HSE run on orthorhombic CdZnHg2STe3 (Amm2), under biaxial strain of -2.4% in the (001) plane finished: computed bandgap energy = 0.62 eV
HISS run on monoclinic Ca2N2H (C2/c), lattice fixed to that of Ba2N2H finished: computed bandgap energy = 0.00 eV
OFR2 run on monoclinic GaAl3N4 (C2/m), under biaxial strain of -3% in the (001) plane finished: computed bandgap energy = 3.21 eV [lab value: Al0.75Ga0.25N (alloy, wurtzite, P63mc): band gap 5.25 eV (film, 300 K, deep-UV photoluminescence)]
r2SCAN+SOC run on tetragonal MoAl3 (P4/mmm) finished: computed bandgap energy = 0.00 eV [lab value: MoAl3 (phase not stated): band gap 0 eV (metallic, no gap)]
HISS run on HfS2 (R-3m) finished: computed bandgap energy = 2.09 eV [lab value: HfS2 (P-3m1): band gap 2.0 eV (indirect)]
HSE run on hexagonal barium aluminate (P6322) finished: computed bandgap energy = 5.62 eV [lab value: BaAl2O4 (P63): band gap 5.8 eV (approximate)]
M08-SO run on triclinic NSe2O (P-1) finished: computed bandgap energy = 4.00 eV
HSE06+D3(BJ) run on monoclinic H4SnN2F2 (C2/m) finished: computed bandgap energy = 4.82 eV
r²SCAN run on trigonal CsKNaSb (P-3m1), uniaxial strain ∥ [11-20]: -4.5% finished: computed bandgap energy = 0.78 eV
GGA-PBEsol run on wurtzite CdSe (P63mc), +2% biaxial strain in the (10-10) plane, other dimensions held finished: computed bandgap energy = 0.41 eV [lab value: unstrained CdSe (P63mc): band gap 1.8 eV (295 K)]
GGA-PBEsol run on Ca2ScNbO6 (R-3), on the lattice of Sr2ScNbO6 finished: computed bandgap energy = 3.21 eV
vdW-DF2 run on monoclinic TaGaOCl4 (C2) finished: computed bandgap energy = 2.20 eV
HSE run on Fr2AsOCl4F (I4mm) finished: computed bandgap energy = 3.56 eV
HSE03 run on B1 hafnium nitride finished: computed bandgap energy = 0.00 eV [lab value: band gap 0 eV (a metal, no gap)]
HSEsol run on cubic HfZrPd4 (F-43m), lattice fixed to that of HfZrNi4 finished: computed bandgap energy = 0.00 eV
r²SCAN run on tetragonal ScInGa2N4 (I-4) finished: computed bandgap energy = 2.33 eV
GGA-PBEsol run on cubic Mo6RuCu (Pm-3) finished: computed bandgap energy = 0.00 eV
HSE run on rhombohedral SnGe7 (R3) finished: computed bandgap energy = 0.00 eV [lab value: SnGe7 (alloy, Fd-3m): band gap 0.46 eV (film, 295 K, photoluminescence peak)]
HISS run on orthorhombic AcLuS3 (Cmcm) finished: computed bandgap energy = 2.14 eV
HSE run on HgCP2 (P21/c) finished: computed bandgap energy = 1.13 eV
DD-r2SCANH run on monoclinic BaSr2Zn3O6 (C2), external pressure of 6 GPa finished: computed bandgap energy = 5.27 eV
HSE run on tetragonal LiAlSiO4 (I-4) finished: computed bandgap energy = 7.14 eV
DSH run on Zn6TiO8 (Fm-3m) finished: computed bandgap energy = 4.36 eV
AM05 run on alpha-PbO2-type germania (Pbcn) finished: computed bandgap energy = 1.35 eV [lab value: GeO2 (rutile, P42/mnm): band gap 4.6 eV (single crystal, spectroscopic ellipsometry)]
GW (G0W0 from r2SCAN) run on orthorhombic InGa3NP2As (Pmm2), (001)-plane biaxial strain: +3%, cell clamped out of plane finished: computed bandgap energy = 0.51 eV
HSE run on monoclinic InAl2NAs2 (Cm) finished: computed bandgap energy = 0.00 eV
optB88-vdW run on Al2AuCu9 (P-3m1) finished: computed bandgap energy = 0.00 eV
GGA-PBEsol run on cubic SiC2N4 (Pn-3m), external pressure of 4 GPa finished: computed bandgap energy = 4.29 eV
GGA-PBEsol run on VWNbRu (F-43m), on the lattice of VWMoRu finished: computed bandgap energy = 0.00 eV
GW (G0W0 from PBEsol) run on hexagonal AuPt (P-6m2) finished: computed bandgap energy = 0.00 eV [lab value: Au0.5Pt0.5 (alloy): band gap 0 eV (metallic, no gap)]
PBEsol+D3(BJ) run on orthorhombic Al3NP2 (Imm2) finished: computed bandgap energy = 0.18 eV
HSEsol run on rhombohedral KYTe2 (R-3m) finished: computed bandgap energy = 1.87 eV